{"compound": "Ta12C7N", "space_group": "P1, No. 1", "method": "r²SCAN", "formation enthalpy [eV atom⁻¹]": -0.70}
{"compound": "Sc2OSe2", "space_group": "C2/m, No. 12", "method": "r2SCAN+rVV10", "formation enthalpy [eV atom⁻¹]": -2.58}
{"compound": "ordered Ge1.5Si0.5Te3", "space_group": "R-3, No. 148", "method": "r2SCAN+rVV10", "formation enthalpy [eV atom⁻¹]": -0.07}
{"compound": "LiCa3Ni4H12", "space_group": "Im-3m, No. 229", "method": "r²SCAN", "formation enthalpy [eV atom⁻¹]": -0.47}
{"compound": "Cu9Cd3SnSb3Se13", "space_group": "R3, No. 146", "method": "HSE06", "formation enthalpy [eV atom⁻¹]": -0.38}
{"compound": "YAgGeTe3", "space_group": "R3m", "method": "r²SCAN", "formation enthalpy [eV atom⁻¹]": -0.70}
{"compound": "Ba2La2HgZnTl2", "space_group": "P-4m2, No. 115", "method": "r²SCAN", "formation enthalpy [eV atom⁻¹]": -0.41}
{"compound": "Mg4NiGa12", "space_group": "Im-3m, No. 229", "method": "r²SCAN", "formation enthalpy [eV atom⁻¹]": -0.09}
{"compound": "MgBeGeB5", "space_group": "Cmce, No. 64", "method": "r²SCAN", "formation enthalpy [eV atom⁻¹]": -0.07}
{"compound": "Ba4Y3AgAl4O15", "space_group": "P63mc, No. 186", "method": "r²SCAN", "formation enthalpy [eV atom⁻¹]": -3.22}
{"compound": "Ca3NdTbTe3Se2", "space_group": "R3m", "method": "r²SCAN", "formation enthalpy [eV atom⁻¹]": -1.95}
{"compound": "beta-silicon nitride", "space_group": "P63/m, No. 176", "experimental value": "formation enthalpy = -828 kJ/mol, or -1.226 eV/atom (powder, 298.15 K, fluorine combustion calorimetry)", "method": "r²SCAN", "formation enthalpy [eV atom⁻¹]": -1.28}